First-principles data

LDA predicts that MnI2 (space group C2/m) (-1.6% uniaxial strain along [010]) has a highest spin moment of any atom of 4.341 μB, a hole effective mass (harmonic mean over directions) of 0.599 m_0, a strain energy per atom of 1.341 meV per atom and a uniaxial tensile stress (negative in compression) of -0.876 GPa. As measured, unstrained MnI2 (CdI2 type, P-3m1) has an ordered moment of 4.6 μB (for Mn, helimagnetic phase).

r2SCAN predicts that VTaO4 (space group P-4m2) has a highest spin moment of any atom of 1.861 μB.

PBE predicts that Nb4NiP (space group P4/mcc) has a highest spin moment of any atom of 0.000 μB.

PBE+U gives Na₂V₂O₃F₂ (space group C2/m) a highest spin moment of any atom of 1.840 μB.

PBE+U predicts that MnSn₉O₂₀ (space group C2/m) has a highest spin moment of any atom of 3.180 μB.

r2SCAN predicts that a sheet of GdLuBr6 has a highest spin moment of any atom of 6.765 μB.

PBE+U gives Cs2KCo2F9 (space group P63/mmc) a highest spin moment of any atom of 3.230 μB.

PBEsol gives Li₂FeMn₃O₈ (space group R3m) a highest spin moment of any atom of 3.524 μB.

optB88-vdW gives BaNiSe₂ (space group R-3m) (+2% biaxial strain in the (0001) plane) a highest spin moment of any atom of 1.177 μB.

LDA+U gives 2H-barium manganite (space group P6₃/mmc) (remark: not the ground state) a highest spin moment of any atom of 2.951 μB. Experiment gives it an ordered moment of 1.31 μB (for Mn, 1.7 K, neutron powder diffraction).

r2SCAN gives LiCoAlF₆ (space group P-31c) a highest spin moment of any atom of 2.790 μB.

HSE06 gives a 2D slab of VTe₂ (vanadium ditelluride) a highest spin moment of any atom of 1.792 μB.

rev-vdW-DF2 gives BiCoO₂S (space group Pmm2) (at 1.5 GPa) a highest spin moment of any atom of 1.716 μB.

mBJ gives MnO₂ (manganese dioxide) (space group P4₂nm) a highest spin moment of any atom of 2.519 μB. Measurements on MnO2 (P42/mnm) find an ordered moment of 2.34 μB (for Mn).

PBE+U gives Rb₃NaV₂O₇ (space group C222₁) a highest spin moment of any atom of 0.000 μB.

r2SCAN predicts that Cs2RbCrF7 (space group Cmmm) has a highest spin moment of any atom of 1.960 μB.

PBE+U predicts that ilmenite-type manganese metastannate has a highest spin moment of any atom of 4.605 μB.

PBE+U gives Sr₃CuVO₆ (space group R-3c) a highest spin moment of any atom of 0.000 μB.

LDA gives PbFe₂O₄ (space group Cc) (+2.25% shear strain between [010] and [001]) a highest spin moment of any atom of 3.696 μB.

PBE predicts that CdMn3Te4 (space group R3m) (+2.4% biaxial strain in the (0001) plane, other dimensions held) has a highest spin moment of any atom of 4.385 μB, a strain energy per atom of 9.910 meV per atom and a mean in-plane stress σ∥ (positive = tensile) of 1.936 GPa.

PBE+U predicts that La₃VO₇ (space group Cmcm) has a highest spin moment of any atom of 0.000 μB.

PBE+U gives HfTi2VO8 (space group Cm) (+1.5% biaxial strain in the (001) plane) a highest spin moment of any atom of 1.054 μB.

HSE06 gives a sheet of NiO (+1% biaxial strain in its plane) (remark: doubtful: the run may have ended in a false, metastable or unconverged electronic or spin state) a highest spin moment of any atom of 1.229 μB.

PBE predicts that MoCrSn₄ (space group P6₂22) has a highest spin moment of any atom of 1.770 μB.